Calculated properties

Crystal & Space group & System & Functional & Remark & Result & expt. \\
\hline
hexagonal Ca$_{3}$BAsO$_{3}$ & #194 & - & r²SCAN+D3(BJ)-ATM & - & hole mass (harmonic mean over directions) 0.814 m_e & - \\
monoclinic S$_{3}$Cl$_{2}$ (trisulfur dichloride) & #14 & - & r²SCAN+D3(BJ) & - & formation energy -0.2 eV/atom & - \\
alpha-gallium nitride & - & under biaxial strain of +1.2% in the (11-20) plane & DFT (PBE) & - & energy relative to the unstrained cell 3.818 meV/atom; mean in-plane stress, positive in tension 4.253 GPa & - \\
NbWS2Se2 & - & sheet, +0.5% uniaxial strain along a shortest lattice vector & PET-OMat-S (machine-learned potential) & - & energy relative to the unstrained cell 0.307 meV/atom; uniaxial stress, positive in tension 0.516 N/m & - \\
Al4NAs3 & Amm2 & - & SevenNet-l3i5 (machine-learned potential) & - & volume 20 Å³/atom & - \\
trigonal ordered Sn$_{0.75}$Si$_{0.25}$Se$_{2}$ & #164 & - & PBE+D3(BJ) & doubtful: the gap is so narrow that the bands may be inverted & electron effective mass 0.32 m_e & - \\
In3Ga2As5 & R3m & +1.6% biaxial strain in the (11-20) plane & DFT-LDA & - & energy relative to the unstrained cell 4.938 meV/atom; mean in-plane stress, positive in tension 1.944 GPa & - \\
trigonal Pt$_{2}$CdSe$_{3}$ & #164 & - & PET-OMat-S (machine-learned potential) & - & shear modulus (Hill average) 24.58 GPa; Young's modulus (Hill average) 64.19 GPa; elastic constant C11 107.3 GPa; elastic constant C12 40.35 GPa; elastic constant C13 35.80 GPa; elastic constant C33 69.88 GPa & - \\
face-centered cubic copper & - & - & DFT (PBE) & - & volume 12 Å³/atom & volume 11.49 Å³/atom (180 K, diffraction) \\
trigonal ordered CdS$_{0.75}$Se$_{0.25}$ & #156 & - & AM05 & - & calculated smallest direct gap 0.734 eV & - \\
AuO2 & Fm-3m & - & WC & doubtful: it includes the strain energy of another functional's geometry & formation energy 0.4 eV/atom & - \\
trigonal ordered Ta$_{0.5}$Nb$_{0.5}$N & #156 & - & PET-OMAD-S (machine-learned potential) & without LO-TO splitting & highest zone-center phonon 632 cm-1 & - \\
tetragonal ordered Zr$_{0.5}$Ti$_{0.5}$O$_{2}$ & #119 & under biaxial strain of -1% in the (001) plane & DFT (PBEsol) & - & lowest optical phonon at the zone centre (negative if imaginary) -84.62 cm⁻¹; mean electronic relative permittivity 5.577 & - \\
orthorhombic ordered Zn$_{0.75}$Cd$_{0.25}$O & #35 & - & DFT-LDA & doubtful: it includes the strain energy of another functional's geometry & formation energy -1.4 eV/atom & - \\
rhombohedral Li$_{2}$NbOsO$_{6}$ & #146 & under biaxial strain of -1.6% in the (0001) plane & DFT (PBE) & - & spin polarisation near the Fermi level 42.48 %; largest spin moment on one atom 1.554 μB; energy relative to the unstrained cell 4.113 meV/atom; mean in-plane stress, positive in tension -3.553 GPa & - \\
ordered In$_{0.5}$Ga$_{0.5}$NbS$_{2}$Se$_{2}$ & - & two-dimensional structure & r2SCAN meta-GGA & - & calculated band gap 0.4 eV & - \\
rhombohedral Zr$_{2}$Ti$_{4}$NbN$_{7}$ & #166 & +1.5% (0001) biaxial strain, out-of-plane dimension fixed & DFT-LDA & - & density of states within about 0.4 eV of the Fermi level 0.417 states/eV per atom & - \\
monoclinic YSc$_{4}$InN$_{6}$ & #8 & - & HSE06 hybrid DFT & - & calculated smallest direct gap 1.635 eV & - \\
cubic TaRu$_{3}$ & #221 & at the lattice parameters of TaCo$_{3}$ & MACE-MPA-0 (machine-learned potential) & without LO-TO splitting & highest zone-center phonon 280 cm-1 & - \\
rhombohedral CuAl$_{3}$ & #166 & under biaxial strain of +0.5% in the (11-20) plane & PET-OMat-S (machine-learned potential) & - & energy relative to the unstrained cell 0.244 meV/atom; mean in-plane stress, positive in tension 0.556 GPa & - \\
orthorhombic ordered Ge$_{0.125}$Si$_{0.875}$ & #38 & - & DFT (PBEsol) & - & lowest optical phonon at the zone centre (negative if imaginary) 86.72 cm⁻¹ & - \\
tetragonal Ca$_{2}$NiSi$_{2}$O$_{7}$ & #113 & - & r2SCAN meta-GGA & - & magnetic moment 0.2 μB/atom & - \\
orthorhombic VSn$_{2}$ & #70 & - & DFT (PBE) & - & density of states within about 0.4 eV of the Fermi level 0.726 states/eV per atom & - \\
trigonal VSiC$_{2}$ & #156 & - & DFT (PBEsol) & - & lattice constant a 3.107 Å; lattice constant c 10.34 Å; density 3.959 g/cm³; mean distance to the nearest neighbour 1.897 Å & - \\
tetragonal La$_{3}$Ni$_{2}$B$_{2}$N$_{3}$ & #139 & under biaxial strain of -1.2% in the (001) plane & r2SCAN meta-GGA & - & density of states within about 0.2 eV of the Fermi level 0.386 states/eV per atom; energy relative to the unstrained cell 3.409 meV/atom; mean in-plane stress, positive in tension -2.992 GPa & - \\
monoclinic ordered Cd$_{0.5}$Hg$_{0.5}$S$_{0.25}$Te$_{0.75}$ & #6 & under biaxial strain of -1.2% in the (100) plane & Stillinger-Weber (force field) & - & energy relative to the unstrained cell 1.619 meV/atom; mean in-plane stress, positive in tension -0.715 GPa & - \\
marshite (copper(I) iodide) & - & - & DFT (PBEsol) & - & birefringence (extraordinary less ordinary index) 0.000 & - \\
Pb2MgS2Se & P-3m1 & +3% biaxial strain in the (0001) plane & DFT (PBE) & without LO-TO splitting & highest zone-center phonon 229 cm-1 & - \\
monoclinic Zn$_{3}$S$_{2}$Se & #8 & -1.6% axial strain in the [100] direction & DFT (PBEsol) & - & volume 20 Å³/atom & - \\
3R-molybdenum disulfide & - & - & PBE+D3(BJ) & - & bulk modulus 63 GPa & bulk modulus 49 GPa (3-layer polytype, powder, 300 K, synchrotron X-ray diffraction) \\
CuSnO$_{2}$ & - & two-dimensional structure, strained +1.5% along both in-plane axes & DFT (PBEsol) & - & lowest optical phonon at the zone centre (negative if imaginary) 150.3 cm⁻¹ & - \\
monoclinic SbOBr$_{3}$ & #12 & - & r²SCAN+D3(BJ) & - & calculated band gap 0.2 eV & - \\